DFT results

compound  space group  case  functional  remark  result  lab value
trigonal In2ScAlN4  P3m1  -  SevenNet-0 (machine-learned potential)  -  G_H 52.26 GPa; VRH-averaged elastic modulus E 139.2 GPa; C11 214.7 GPa; C12 105.9 GPa; C13 95.20 GPa; C33 222.8 GPa  -
trigonal K3NaCr2O8  -  6 GPa  r2SCAN  -  lattice parameter a 5.560 Å; cell length c 7.252 Å; crystal density 3.184 g/cm3; average nearest-neighbor distance 1.884 Å; minimum first-shell distance around Na 2.229 Å; maximum first-shell bond length around sodium 2.229 Å  K3NaCr2O8 (hexagonal, P-3m1) at ambient pressure: density = 2.767 g/cm³; K3NaCr2O8 (P-3m1) at ambient pressure: a = 5.857, c = 7.521 Å (X-ray diffraction)
B1 zirconium carbide  -  -  PET-MAD-S 1.6 (machine-learned potential)  -  isotropic aggregate V_P 8.011 km/s; v_t (polycrystal) 4.887 km/s; θ_D from elastic constants 680.4 K  longitudinal speed of sound = 8.24 km/s (298 K), Debye temperature = 690 K (NaCl type, from elastic constants)
cubic HfPd5  F-43m  -  MACE-MPA-0 (machine-learned potential)  -  E_f -0.38 eV per atom  -
monoclinic Ga5AlN6  Cm  under biaxial strain of +2.4% in the (010) plane  GFN1-xTB (tight binding)  -  strain energy 8.779 meV/atom; average in-plane stress (σ_xx + σ_yy)/2 (tensile > 0) 4.414 GPa  -
IrHf2NbO8  Cmm2  -  HSE06  -  calculated direct band gap 2.042 eV  -
hexagonal VCo6Ge3Si3  P6mm  -  PET-OMat-S (machine-learned potential)  -  C44 97.53 GPa  -
α-MnS  Fm-3m  -  PBE  not the ground state; without LO-TO splitting  highest phonon wavenumber at q = 0 (without LO–TO splitting) 228 1/cm  highest zone-centre phonon = 185 cm⁻¹ (rock salt, infrared reflectance)
trigonal Ti2Pt3Se10  P-3m1  -1.5% (11-20) biaxial strain, out-of-plane dimension fixed  PBE+D3(BJ)  -  strain energy 4.137 meV/atom; average in-plane stress (σ_xx + σ_yy)/2 (tensile > 0) -2.156 GPa  -
Pb2ZrTiO6  Amm2  -  PBE  doubtful  cell length c 8.983 Å  -
monoclinic vanadium(II) chloride (VCl2)  C2/m  -  r2SCAN+rVV10  -  total magnetic moment per atom 0.00 μB per atom  -
tetragonal arsenic pentafluoride (AsF5)  I4/m  under biaxial strain of +1% in the (001) plane  LDA  -  volume per atom 11.7 Å3/atom  unstrained AsF5 (P63/mmc): volume = 15.42 Å³/atom (diffraction)
tetragonal Ba2TiPbO6  P4/mmm  -  PBEsol  -  calculated band-gap energy 0.72 eV  -
4H-tin disulfide  -  -  SCAN  doubtful: it includes the strain energy of another functional's geometry  E_f -0.47 eV per atom  SnS2 (P-3m1): formation enthalpy = -153.6 kJ/mol (298 K)
trigonal Hf4S7Se  P3m1  -2.25% (0001) biaxial strain, out-of-plane dimension fixed  PBE+D3(BJ)  -  directionally averaged hole effective mass (harmonic mean) 0.312 mₑ; strain energy 12.07 meV/atom; average in-plane stress (σ_xx + σ_yy)/2 (tensile > 0) -4.084 GPa  -
tetragonal In2AlP3  I-4m2  -  MACE-MPA-0 (machine-learned potential)  -  C44 47.45 GPa; Voigt-Reuss-Hill Poisson ratio ν_VRH 0.306; theoretical Vickers hardness (H_v, empirical model) 5.314 GPa; isotropic aggregate V_P 5.643 km/s; v_t (polycrystal) 2.985 km/s; θ_D from elastic constants 342.1 K  -
monoclinic InGa2BN4  Cm  5 GPa  r2SCAN  -  calculated band-gap energy 1.52 eV  -
orthorhombic TiNbGe2  Cmmm  7.5 GPa  PBE  -  electronic DOS in a window of about ±0.2 eV centered on the Fermi energy 0.514 states/eV per atom; Fermi-surface average of v_F 4.259 10⁵ m/s  -
orthorhombic MgAu2SiS4  Pmn21  -  PET-OMat-S (machine-learned potential)  -  G_H 8.10 GPa; VRH-averaged elastic modulus E 19.89 GPa; Voigt-Reuss-Hill Poisson ratio ν_VRH 0.228; isotropic aggregate V_P 2.125 km/s; v_t (polycrystal) 1.262 km/s; θ_D from elastic constants 145.4 K  -
C11b tungsten disilicide  -  under biaxial strain of +1% in the (001) plane  PBEsol  -  electronic DOS in a window of about ±0.2 eV centered on the Fermi energy 0.084 states/eV per atom; strain energy 4.224 meV/atom; average in-plane stress (σ_xx + σ_yy)/2 (tensile > 0) 5.073 GPa  -
monoclinic VMo3N4  P2/m  -  r2SCAN  -  volume per atom 9.7 Å3/atom  -
CdI2-type hafnium diselenide  -  under biaxial strain of -3% in the (0001) plane  PET-OMat-S+D3(BJ) (machine-learned potential)  -  wavenumber of the lowest-lying optical phonon at the Brillouin zone centre (negative if imaginary) 92.23 1/cm  -
Pb2HfSnO6  P4mm  -1% biaxial strain in the (001) plane  PET-OMAD-S (machine-learned potential)  -  strain energy 2.194 meV/atom; average in-plane stress (σ_xx + σ_yy)/2 (tensile > 0) -2.529 GPa  -
rhombohedral TiLaO3  R-3  -  PBE  -  volume per atom 14.0 Å3/atom  TiLaO3 (Pm-3m): volume = 12.05 Å³/atom (diffraction)
cubic hafnium silicate (HfSiO4)  F-43m  -  PBE+rVV10L  -  electron effective mass m* 0.64 mₑ  -
rhombohedral MnFeC2O6  R-3  -  r2SCAN+rVV10  doubtful: it includes the strain energy of another functional's geometry  E_f -1.62 eV per atom  -
trigonal Ge7Si  P3m1  under biaxial strain of +2% in the (0001) plane  Tersoff (force field)  without LO-TO splitting  highest phonon wavenumber at q = 0 (without LO–TO splitting) 415 1/cm  -
Ga3Al2Sb5  Imm2  -  PBEsol  -  E_f -0.11 eV per atom  -
niobium (Nb)  -  -  GFN1-xTB (tight binding)  -  volume per atom 19.1 Å3/atom  volume = 18.07 Å³/atom (diffraction)
beta-silicon nitride  -  under biaxial strain of -0.8% in the (0001) plane  PBEsol  -  lattice parameter a 7.566 Å; cell length c 2.921 Å; crystal density 3.217 g/cm3; average nearest-neighbor distance 1.727 Å; minimum first-shell distance around N 1.724 Å; maximum first-shell bond length around nitrogen 1.737 Å  unstrained Si3N4 (β, P63/m): a = 7.61, c = 2.92 Å, density = 3.19 g/cm³ (x-ray diffraction)
trigonal AlVC2  P3m1  under biaxial strain of +2% in the (0001) plane  PET-OMAD-S (machine-learned potential)  -  strain energy 11.56 meV/atom; average in-plane stress (σ_xx + σ_yy)/2 (tensile > 0) 8.547 GPa  -
Ti4Si3Ge  P2/m  -  rSCAN  -  electronic DOS in a window of about ±0.2 eV centered on the Fermi energy 0.477 states/eV per atom  -